Computed values

Au6Sn7Si3P12 in #5 / r2SCAN+rVV10 / volume: 21 Å³ per atom
Sc4As4S3 in #164 / DFT (r2SCAN) / volume: 22 Å³ per atom
Ba7Bi8O24 in #115 / DFT (r2SCAN) / volume: 17 Å³ per atom
Cr2O3 in #61 / r2SCAN+U / volume: 10 Å³ per atom [experiment: Cr2O3 (R-3c): volume 9.64 Å³/atom (diffraction)]
Ni2GaSi2 in P63/mmc / DFT (r2SCAN) / volume: 13 Å³ per atom
Ni2MnF6 in P42/mnm / r2SCAN+U / volume: 12 Å³ per atom
Tl2CuAuGe2Te6 in #15 / DFT (r2SCAN) / volume: 33 Å³ per atom
ZrTiNb2O6N2 in #2 / DFT (r2SCAN) / volume: 11 Å³ per atom
AgBiTi2O6 in R3 / DFT (r2SCAN) / volume: 12 Å³ per atom
ZrPtSn in F-43m / DFT (PBEsol) / volume: 21 Å³ per atom
NaMo2O4 in P-1 / DFT (r2SCAN) / volume: 12 Å³ per atom
B2 OsSi / DFT (r2SCAN) / volume: 13 Å³ per atom [experiment: OsSi (P213): volume 13.22 Å³/atom (diffraction)]
W3Te4Se2 in #15 / hybrid DFT (HSE06) / volume: 26 Å³ per atom
(OF2)(CF4) in #44 / HSE06+D3 / volume: 19 Å³ per atom
Nd2BeO3 in #71 / DFT (PBEsol) / volume: 13 Å³ per atom
NaN3 in #205 / DFT (r2SCAN) / volume: 14 Å³ per atom